Calculated properties

Q: What does r²SCAN give for ScAlN2 in Pna21?
A: The heat of formation is -1.73 eV atom⁻¹.

Q: What does r²SCAN give for NaTbSe4 in P4/nbm (remark: 4f levels left out)?
A: The calculated bandgap energy is 0.70 eV.

Q: What does r2SCAN+Gutzwiller give for Ti2Mn in I4/mmm?
A: The mass enhancement in the Gutzwiller approximation is 1.08, the Sommerfeld constant per mole of formula units from the Gutzwiller method is 9.7 mJ/(mol K²) and the √⟨m_z²⟩ on the most magnetic site (DFT+Gutzwiller) is 1.61 Bohr magnetons.

Task: estimate the r2SCAN+rVV10 result for AlZr4N3 in P63/mmc.
Answer: average volume per atom 14.1 Å³/atom

Q: What does r²SCAN give for wolframite-type MnMoO4 in P2/c?
A: The density is 5.32 g/cc, the energy relative to the most stable decomposition products is -58 meV/atom and the atomisation energy per atom is 5.53 eV atom⁻¹.
Measurements on MnMoO4 (C2/m) find a density of 4.05 g/cm³.

Q: What does the study of adsorption in the RPA (on RPBE's orbitals and structures) give for the (001) surface of NbRh in Pmma?
A: The RPA site-preference energy of CO (top minus best other site) is -0.11 eV.

Task: estimate the r2SCANh result for AgPtO2 in P2/m.
Answer: average volume per atom 13.5 Å³/atom

Task: estimate the r²SCAN result for AgZnGaSe3 in Cc.
Answer: heat of formation -0.62 eV atom⁻¹

Q: What does r²SCAN give for Zr6Tl2O in Fm-3m?
A: The density is 8.85 g/cc, the energy relative to the most stable decomposition products is 62 meV/atom and the atomisation energy per atom is 5.30 eV atom⁻¹.

Task: estimate the r2SCAN+rVV10 result for ScNbTe5 in P21/m.
Answer: heat of formation -0.74 eV atom⁻¹

Task: estimate the a search for surface states (r2SCAN) result for hexagonal Al4SiC4 (face: (1 1 0)).
Answer: calculated part of the energy gap Eg taken up by surface states 0.19 eV, calculated extent of occupied surface states into the band gap 0.00 eV and calculated in-gap extent of unoccupied surface states below the bulk CBM 0.19 eV

Q: What does r2SCANh give for Be8AlSn7As16 in I-4?
A: The heat of formation is -0.27 eV atom⁻¹.

Task: estimate the r²SCAN result for the (001) surface of Ba2AlGe2 in C2/m.
Answer: E_vac − EF 1.71 eV

Q: What does r²SCAN give for a (0 0 1)-oriented surface of Mo3NiB3 in Cmcm (spin polarization neglected)?
A: The surface energy γ is 3.35 J/m^2.

Task: estimate the r²SCAN result for a (1 1 0)-oriented surface of W3Cr in Fm-3m.
Answer: surface energy γ 3.37 J/m^2

Task: estimate the r²SCAN result for a (1 0 1)-oriented surface of BaZr(AsO4)2 in C2/m.
Answer: ionization potential (IP) 7.18 eV

Q: What does r²SCAN give for Rh5Ir3 in P4/mmm?
A: The modulus of elasticity in shear is 190 GPa and the Young modulus is 474 GPa.

Q: What does RPBE give for the (114) surface of MnRu4Ga3 in I4/mmm?
A: The non-dissociative N2 adsorption energy with the RPBE functional is -0.47 eV.

Task: estimate the the study of doping limits (r2SCAN+rVV10, against HSE06's band edges) result for CdIn2SnAs4 in I-42m.
Answer: n-type dopability limit below the conduction-band minimum (CBM) -0.555 eV and p-type doping limit above the VBM 0.18 eV

Task: estimate the r2SCAN+rVV10 result for the (103) surface of Ta5W3 in P4/mmm.
Answer: E_vac − EF 4.63 eV

Q: What does r²SCAN give for a (0 0 1)-oriented surface of CaLu2O4 in Pnma?
A: The surface energy γ is 1.09 J/m^2.

Task: estimate the the study of doping limits (r2SCAN+rVV10, against HSE06's band edges) result for HgZn2Te3 in Cc.
Answer: n-type dopability limit below the conduction-band minimum (CBM) 0.32 eV and p-type doping limit above the VBM -0.45 eV

Task: estimate the r²SCAN result for CaGaO(BO3) in Ccc2.
Answer: average volume per atom 13.4 Å³/atom
When CaGaO(BO3) (Ccc2) is measured, the volume is 13.38 Å³/atom (diffraction).

Task: estimate the r²SCAN result for α-tungstia in P4/nmm.
Answer: modulus of elasticity in shear 98 GPa and Young modulus 245 GPa

Task: estimate the r²SCAN result for Ta2TeS3 in Imm2.
Answer: average volume per atom 23.0 Å³/atom

Q: What does r²SCAN give for Pd4Cu5 in I4/mmm?
A: The density is 10.44 g/cc, the energy relative to the most stable decomposition products is 42 meV/atom, the atomisation energy per atom is 4.07 eV atom⁻¹ and the total DOS at the Fermi energy is 0.48 per eV per atom.

Q: What does r2SCAN+rVV10 give for Y2MoRu3 in R-3m?
A: The K0 is 170 GPa.

Task: estimate the HSE result for Ag16PbMg7O32 in I-4.
Answer: calculated bandgap energy 0.00 eV

Q: What does r2SCANh give for Cu16SbP15N32 in I-4?
A: The heat of formation is -0.25 eV atom⁻¹.

Task: estimate the r²SCAN result for wolframite-type MgWO4 in P2/c.
Answer: density 6.91 g/cc, energy relative to the most stable decomposition products -99 meV/atom and atomisation energy per atom 6.15 eV atom⁻¹
Experiment gives it a density of 6.89 g/cm³.

Q: What does r2SCAN+rVV10 give for Ca3In2Br8 in C2/m?
A: The average volume per atom is 35.9 Å³/atom.

Q: What does r²SCAN give for Na3PO4 in Pmn21?
A: The average volume per atom is 13.5 Å³/atom.